Computed values

At the HSE06 hybrid DFT level, HgPb₄Se₃Te₂ [R3m, rhombohedral] shows a volume of 30.3 Å³ per atom.
According to rVV10, Bi₂S₂ICl [Pm, monoclinic] has a volume of 31.5 Å³ per atom.
According to DFT-LDA, ditantalum silicide [P4/nmm, tetragonal] has a volume of 16.0 Å³ per atom.
According to optB88-vdW, Sn₂TiSe₆ [C2/m, monoclinic] (-3% (001) biaxial strain) has a volume of 24.7 Å³ per atom.
At the TM level, Rh₂Co₃Ta₃ [Amm2, orthorhombic] shows a volume of 13.8 Å³ per atom.
According to HSE06 hybrid DFT, HgCd₃S₃Te [Cm, monoclinic] has a volume of 27.8 Å³ per atom.
When Li2O (Fm-3m) is measured, the volume is 8.22 Å³/atom (diffraction). According to r2SCAN+rVV10, antifluorite lithium oxide has a volume of 7.9 Å³ per atom.
According to r2SCAN meta-GGA, CuPt₂Ta [I4/mmm, tetragonal] has a volume of 14.8 Å³ per atom.
At the DFT-LDA level, Th2NBiO [P3m1] shows a volume of 21.2 Å³ per atom.
At the SevenNet-l3i5 (machine-learned potential) level, Mg2Zn3Se4Te [R3m] shows a volume of 26.2 Å³ per atom.
At the rSCAN level, CaY2InC [P4/mmm] shows a volume of 24.4 Å³ per atom.
Measurements on unstrained MgTa2O6 (P42/mnm) find a volume of 11.38 Å³/atom (diffraction). According to rMS-RPBEl, magnesium tantalate [P4₂/mnm, tetragonal] (ε_[110] = -0.8%, uniaxial) has a volume of 11.6 Å³ per atom.
At the MACE-MPA-0 (machine-learned potential) level, InB₃AsBi₃ [Amm2, orthorhombic] shows a volume of 22.8 Å³ per atom.
Measurements on BaZnOS (Cmcm) find a volume of 19.47 Å³/atom (240 K, diffraction). At the LC-ωPBE level, barium zinc oxysulfide [P3m1, trigonal] shows a volume of 21.1 Å³ per atom.
In the lab, NiGe (Pnma) shows a volume of 13.40 Å³/atom (diffraction). At the r2SCAN meta-GGA level, orthorhombic nickel germanide [Pnma, orthorhombic] shows a volume of 13.3 Å³ per atom.
According to PET-OMat-S+D3(BJ) (machine-learned potential), In₇As₄Sb₃ [R3m, rhombohedral] has a volume of 31.3 Å³ per atom.
At the r2SCAN meta-GGA level, Pb7S5SeTe [R3m] shows a volume of 28.1 Å³ per atom.
At the PET-OMat-S (machine-learned potential) level, MoSi2-type AlAu₂ (ε_[110] = -0.8%, uniaxial) shows a volume of 16.7 Å³ per atom.
According to DFT-LDA, In₂ScGaN₄ [Cm, monoclinic] has a volume of 11.3 Å³ per atom.
At the DFT (PBEsol) level, Zn₅MgS₂Se₄ [Cm, monoclinic] (ε_[001] = -1.5%, uniaxial) shows a volume of 21.7 Å³ per atom.
At the DFT-LDA level, Li2AlInSe4 [I-4] shows a volume of 23.5 Å³ per atom.
According to HSE06 hybrid DFT, MoTiGe₂Si₂ [C2, monoclinic] has a volume of 14.5 Å³ per atom.
At the r2SCAN meta-GGA level, ZnBi2SnO6 [R3] shows a volume of 13.5 Å³ per atom.
According to DFT-LDA, ordered Cd₀.₅Zn₀.₅Te [Pmm2, orthorhombic] (+2% (001) biaxial strain) has a volume of 30.8 Å³ per atom.
When unstrained PtK2S2 (Immm) is measured, the volume is 23.82 Å³/atom (diffraction). At the DFT (PBEsol) level, PtK₂S₂ [Immm, orthorhombic] (+2% (010) biaxial strain) shows a volume of 24.2 Å³ per atom.
According to vdW-DF3-opt2, ZnCa₂NSb [P4/mmm, tetragonal] has a volume of 19.8 Å³ per atom.
In experiments on Mg2Si (Fm-3m), the volume is 21.34 Å³/atom (diffraction). At the PET-OMat-S (machine-learned potential) level, magnesium silicide [Fm3̄m, cubic] shows a volume of 21.5 Å³ per atom.
At the MS1 level, CdNaCs₂F₆ [Fm3̄m, cubic] (+3.6% (001) biaxial strain) shows a volume of 19.3 Å³ per atom.
According to r2SCAN meta-GGA, MgScIrPb [F-43m] has a volume of 18.5 Å³ per atom.
At the Stillinger-Weber (force field) level, Zn₃CdSeTe₃ [Amm2, orthorhombic] shows a volume of 28.1 Å³ per atom.
In experiments on Ti3O (P-31c), the volume is 13.72 Å³/atom (diffraction). According to SevenNet-0 (machine-learned potential), Ti₃O [R3̄c, rhombohedral] has a volume of 13.9 Å³ per atom.
At the r2SCAN+D3(BJ) level, MgCdTe2 [P-4m2] (+1.5% biaxial strain in the (001) plane) shows a volume of 34.1 Å³ per atom.